Calculated properties

Formula & Symmetry & System & Functional & Remark & Result & experiment \\
\hline
Hf2ZrS2Se4 & - & 2D slab, +2.25% in-plane uniaxial strain perpendicular to the shortest lattice vector & optB86b-vdW & - & directional harmonic mean hole mass ⟨1/mh*⟩⁻¹ 0.205 m₀ & - \\
ordered TiPtGe0.5Si0.5 & R3m & - & DFT-PBEsol & - & volume 16.9 Å³ per atom & - \\
gamma-CuBr & F-43m & +2% uniaxial strain along [111] & optB86b-vdW & without LO-TO splitting & highest Γ-point phonon frequency 136 cm^-1 & unstrained CuBr (F-43m): highest zone-centre phonon 138 cm⁻¹ (single crystal, 80 K, Raman) \\
FeNi3 & I4/mmm & - & DFT-PBE & - & net spin moment 1.15 μB per atom & FeNi3 (Cu3Au type, Pm-3m): saturation moment per atom 1.2 μB (0 K, ordered state) \\
NbMo3C2N2 & P3m1 & +1.2% biaxial strain parallel to (0001) & DFT-PBE & - & DOS within ~0.2 eV of EF 0.295 states/eV per atom; E_strained − E_unstrained 6.192 meV atom⁻¹; mean in-plane stress (negative in compression) 7.699 GPa & - \\
HfZr3O8 & Cmmm & at 4 GPa & PET-MAD-S 1.6 (machine-learned potential) & - & volume 10.7 Å³ per atom & - \\
VW2NbS8 & Pmm2 & - & PBE+D3(BJ) & - & volume 17.5 Å³ per atom & - \\
FePd2 & P-3m1 & - & MS2 & - & calculated Eg 0.00 eV & - \\
Pb2SnHf3O9 & P4/mmm & on the lattice of Pb2SnTi3O9 & DFT-PBEsol & - & average distance from each atom to its closest neighbor 2.117 angstrom; mean distance between the hafnium site and the 6 closest atoms 1.957 angstrom & - \\
L10 NiFe & - & +1.5% biaxial strain parallel to (001) & DFT-PBEsol & - & relative change in the (001) interplanar spacing -1.430 % & - \\
ordered Y3Sc0.5In0.5N4 & R-3m & - & LAK & - & formation enthalpy -1.67 eV atom⁻¹ & - \\
cadmium dibromide (CdBr2) & - & 2D slab & DFT-PBEsol & without LO-TO splitting & highest Γ-point phonon frequency 178 cm^-1 & - \\
Ca2TiSbO6 & P4/mmm & - & DFT-PBE & - & crystallographic density Dx 4.436 g/cc; average distance from each atom to its closest neighbor 2.116 angstrom; unit cell dimension a 4.013 angstrom; c lattice constant 8.038 angstrom; mean distance between the antimony site and the 6 closest atoms 2.032 angstrom & - \\
ordered AgPTe1.5S1.5 & Cm & - & DFT-PBE & - & unit cell dimension a 12.03 angstrom; b 7.377 angstrom; c lattice constant 7.992 angstrom; crystallographic density Dx 4.384 g/cc; average distance from each atom to its closest neighbor 2.323 angstrom; cell angle beta (conventional cell) 126.1 degrees & - \\
ScCu2InO4 & P-3m1 & - & DFT-r2SCAN & - & formation enthalpy -1.96 eV atom⁻¹ & - \\
SbB7N8 & Amm2 & - & rev-vdW-DF2 & - & crystallographic density Dx 3.181 g/cc; average distance from each atom to its closest neighbor 1.488 angstrom; unit cell dimension a 2.583 angstrom; b 13.11 angstrom; c lattice constant 9.543 angstrom; mean distance between the antimony site and the 3 closest atoms 2.005 angstrom & - \\